DFT results

Compound; Space group; Case; observed; Theory; Calculated direct gap E_g,dir [eV]
rhombohedral sodium bismuth sulfide; R-3m; +1.6% biaxial strain in the (0001) plane, other dimensions held; NaBiS2 (alloy, Fm-3m): band gap 1.4 eV (nanostructure, optical absorption); HSE06@PBE; 2.220
MgGeO3; C2/m; +2% biaxial strain in the (001) plane, other dimensions held; unstrained MgGeO3 (Pbca): optical gap 5.68 eV (polycrystal, 295 K, diffuse reflectance); revPBE+D3(BJ); 2.833